Task: estimate the PET-OMat-S (machine-learned potential) result for B2CuO6Sr2 (space group No. 166) (at p = 12 GPa).
Answer: volume 10.6 Å^3/atom
In experiments on B2CuO6Sr2 (P21/c) at ambient pressure, the volume is 12.26 Å³/atom (diffraction).